First-principles data

According to PBE+D3(BJ), ordered Ga₀.₅Al₀.₅As [R3m, rhombohedral] (on the lattice of GaAlP2) has a calculated band gap of 1.32 eV.

According to MACE-MPA-0 (machine-learned potential), Ni₃Pt₃Pd₂ [Pmmm, orthorhombic] has a bulk modulus K of 204 GPa.

According to PBEsol, Ga₂AlIn₃P₆ [P31m, trigonal] has a CBM effective mass of 0.13 m₀.

At the PBEsol level, fcc cobalt metal shows a N(E) within ~0.2 eV of EF of 1.145 states/eV per atom, a Fermi velocity averaged over the Fermi surface of 3.726 10⁵ m/s, a spin polarization near the Fermi level of -73.60 %, a modulus of rigidity (Hill average) of 118.5 GPa, an isotropic Young's modulus in the Voigt–Reuss–Hill (VRH) scheme of 306.9 GPa and an elastic stiffness c11 of 343.1 GPa. In experiments on Co (Fm-3m), the Young's modulus is 199.7 GPa (β (fcc), 298 K) and the C11 is 225 GPa (298 K). In experiments on Co (P63/mmc), the shear modulus is 77.47 GPa (averaged experimental value referred to 0 K).

According to PBE, ordered Si₀.₅Ge₀.₅ [Pmma, orthorhombic] (-2.4% biaxial strain in the (100) plane) (remark: without LO-TO splitting) has a highest Γ-point phonon frequency of 480 cm-1. As measured, Si0.5Ge0.5 (diamond-type random alloy, Fd-3m) has a highest zone-centre phonon of 490 cm⁻¹ (film, 300 K, Raman scattering).

At the PBEsol level, ordered AgGa₀.₅Al₀.₅O₂ [P3̄m1, trigonal] shows an elastic stiffness c33 of 467.9 GPa and an elastic stiffness c44 of 17.79 GPa.

At the GW (G0W0 from PBE) level, ordered Al₀.₇₅Ga₀.₂₅N [Pm3̄m, cubic] (at 3 GPa) shows a calculated smallest valence-to-conduction band gap at the same k-point of 3.615 eV. Experiment gives Al0.75Ga0.25N (alloy, wurtzite, P63mc) a band gap of 5.25 eV (film, 300 K, deep-UV photoluminescence).

At the PBE level, TaCuO₃ [R3̄c, rhombohedral] shows a heat of formation of -2.02 eV/atom.

According to r2SCAN, strontium boride [Pm3̄m, cubic] (-2.4% uniaxial strain along [110]) has an atomic volume of 10.4 Å3/atom.

At the PBE+D3(BJ) level, ordered W₀.₇₅Mo₀.₂₅Se₂ [Imm2, orthorhombic] (+1% biaxial strain in the (001) plane, other dimensions held) (remark: doubtful) shows a CBM effective mass of 0.52 m₀.

At the PBEsol level, HfGe₂Si₃N₈ [Pm, monoclinic] (+1.6% biaxial strain in the (100) plane) (remark: doubtful) shows a directionally averaged hole effective mass (harmonic mean) of 1.608 m₀.

According to PET-OMat-S (machine-learned potential), ordered AlAs₀.₈₇₅Sb₀.₁₂₅ [Pmm2, orthorhombic] has a lowest optical phonon frequency at Γ (imaginary shown as negative) of 54.70 cm-1.